Calculations on a sheet of Sb2SeTe2 (R3m) (3 layers) with HSE06 hybrid DFT (remark: doubtful) yield a theoretical smallest direct gap of 0.216 eV. In experiments on bulk Sb2SeTe2 (R-3m), the band gap is 0.34 eV (296 K, optical transmission). With PBE0@PBE, we obtain for the (100) surface of orthorhombic potassium trisulfide (Cmc2_1) (14.3 Å thick film) a theoretical smallest direct gap of 3.163 eV. Calculations on a sheet of 2H-PbI2 (P-3m1) (2 layers) with DFT-LDA yield a theoretical smallest direct gap of 2.307 eV. Measurements on bulk PbI2 (P-3m1) find a band gap of 2.5 eV. With HSE06@PBE, we obtain for monoclinic indium monoselenide a theoretical smallest direct gap of 1.574 eV. As measured, InSe (rhombohedral, R3m) has a smallest direct gap of 1.35 eV. Calculations on the (101) surface of tetragonal lanthanum oxytelluride (I4/mmm) (11.8 Å thick film) with HSE06 hybrid DFT yield a theoretical smallest direct gap of 2.064 eV. With DFT (PBE), we obtain for rhombohedral As2Ga5P3 (R3m) a theoretical smallest direct gap of 0.852 eV. Experimentally, GaP0.6As0.4 (alloy, F-43m) has a smallest direct gap of 2.16 eV (polycrystal, 1e+17 carriers per cm³, 300 K, electroreflectance). Calculations on the (11-20) surface of trigonal As2Ga2InSb (P3m1) (6.3 Å thick film) with DFT-LDA (remark: doubtful: the gap is so narrow that the bands may be crossed or inverted) yield a theoretical smallest direct gap of 0.369 eV. Calculations on an isolated sheet of β-gallium(II) selenide (2L) with HSE06@PBE yield a theoretical smallest direct gap of 2.311 eV. Experiment gives bulk GaSe (P63/mmc) a smallest direct gap of 1.97 eV (powder, diffuse reflectance). Calculations on trigonal Cd2SSe (P3m1) with HSE06@PBE yield a theoretical smallest direct gap of 1.554 eV. With HSE06@PBE, we obtain for tetragonal GeO4Sn (P-42_1m) a theoretical smallest direct gap of 2.873 eV. With DFT-LDA, we obtain for monoclinic Hf2S6Zr (C2/m) a theoretical smallest direct gap of 0.822 eV. Calculations on the (10-10) surface of 4H-silicon carbide (8.0 Å slab, dangling bonds saturated with H) with PBE+D3 yield a theoretical smallest direct gap of 2.749 eV. Experimentally, bulk SiC (3C, F-43m) has a smallest direct gap of 6.0 eV (298 K). With HSE06@PBE, we obtain for rhombohedral AlGaO3 (R3c) a theoretical smallest direct gap of 5.821 eV. In experiments on AlGaO3 (alloy, R-3c), the band gap is 6.45 eV (film, XPS energy-loss onset). Calculations on a sheet of 3R-WS2 (R3m) (4 layers) with DFT-LDA yield a theoretical smallest direct gap of 1.781 eV. When bulk WS2 (3R, R3m) is measured, the smallest direct gap is 2.06 eV (77 K, A exciton transition energy, exciton binding not added). Calculations on the (11-20) surface of rhombohedral AlGaNP (R3m) (3.5 Å thick film) with HSEsol yield a theoretical smallest direct gap of 3.632 eV. With HSE06@PBE, we obtain for the (11-20) surface of NaInSe2 (R-3m) (4.0 Å film) a theoretical smallest direct gap of 3.048 eV.